First-principles data

r2SCAN+rVV10 predicts that monoclinic F5MgSb in C2/c has a ΔH_f of -3.02 eV/atom. r2SCAN gives tetragonal Co4Fe3Ge in P4/mmm a ΔH_f of -0.21 eV/atom. r2SCAN+rVV10 gives monoclinic AgAsHgS3 in Cc a ΔH_f of -0.20 eV/atom. HSE06 predicts that LiTiO(AsO4) in Pnma has a ΔH_f of -2.24 eV/atom. HSE06 gives monoclinic Mo5O8Sr in P2_1/c a ΔH_f of -1.99 eV/atom. r2SCAN predicts that Al2V4O9 in P-3c1 has a ΔH_f of -2.84 eV/atom. r2SCAN predicts that Pd2AsSe in P21/c has a ΔH_f of -0.33 eV/atom. r2SCAN+rVV10 gives MgCd2ZnTe4 in I-4 a ΔH_f of -0.64 eV/atom. r2SCAN gives rock salt LaS a ΔH_f of -2.44 eV/atom. In the lab, LaS (Fm-3m) shows a formation enthalpy of -456 kJ/mol, or -2.363 eV/atom (298 K). r2SCAN predicts that rhombohedral Al3GeNi4 in R-3m has a ΔH_f of -0.52 eV/atom. r2SCAN gives cubic Gd3InO6 in Ia-3 a ΔH_f of -3.21 eV/atom. r2SCAN gives rhombohedral Al4Co5Ge in R-3m a ΔH_f of -0.44 eV/atom. HSE06 gives orthorhombic BaS3Te in Pnma a ΔH_f of -1.00 eV/atom. r2SCAN gives cubic Al2CuIr in Fm-3m a ΔH_f of -0.64 eV/atom. r2SCAN+U gives TlBa2FeO5 in C2/c a ΔH_f of -2.12 eV/atom. r2SCAN gives rock salt LuS a ΔH_f of -2.07 eV/atom. Experiment gives it a formation enthalpy of -416.6 kJ/mol, or -2.159 eV/atom (powder, 298 K, Knudsen effusion mass spectrometry with Gibbs-Duhem integration).